{"formula": "Nb3Ni3Si2B", "sg": "P-62m", "xc": "r²SCAN", "formation energy [eV per atom]": -0.54}
{"formula": "CsYTa2O7", "sg": "P4/mmm", "xc": "r²SCAN", "density [g/cm³]": 6.84, "cohesive energy [eV/atom]": 6.83}
{"formula": "NaBaFe4O8", "sg": "P-31m, No. 162", "xc": "r2SCAN+U", "calculated band gap [eV]": 0.00}
{"formula": "GaSeBr", "sg": "Pmn21, No. 31", "xc": "DD-r2SCANH with spin-orbit coupling", "calculated band gap [eV]": 3.81}
{"formula": "BaNbO(IO3)5", "sg": "Cc, No. 9", "xc": "HSE", "calculated band gap [eV]": 4.22, "experimental value": "band gap = 3.64 eV"}
{"formula": "MgRhIr2", "sg": "Imm2, No. 44", "xc": "r²SCAN", "calculated band gap [eV]": 0.00}
{"formula": "VMoO3", "sg": "R-3", "xc": "r2SCAN+U", "largest atomic moment [μB]": 1.64, "magnetisation [T]": 0.00}
{"formula": "Hf3Fe2IrSb3", "sg": "Imm2, No. 44", "xc": "GGA-PBE", "net magnetic moment [μB per atom]": 0.22}
{"formula": "K2PtAs2Se6", "sg": "P-3, No. 147", "xc": "r2SCAN+rVV10", "volume [Å³ per atom]": 26.7}
{"formula": "LaCr3O6", "sg": "C2/m", "xc": "r2SCAN+U", "net magnetic moment [μB per atom]": 0.00}
{"formula": "YbIr3B2", "sg": "P6/mmm", "xc": "r²SCAN", "bulk modulus [GPa]": 255}
{"formula": "aluminum fluoride", "sg": "Cmmm, No. 65", "case": "compare: structure", "xc": "DFT-LDA", "volume in LDA [Å³ per atom]": 12.05, "formation energy in LDA [eV per atom]": -3.780, "experimental value": "AlF3 (R-3c): volume = 10.90 Å³/atom (diffraction), formation enthalpy = -1510.4 kJ/mol (single crystal, 298.15 K, fluorine combustion calorimetry)"}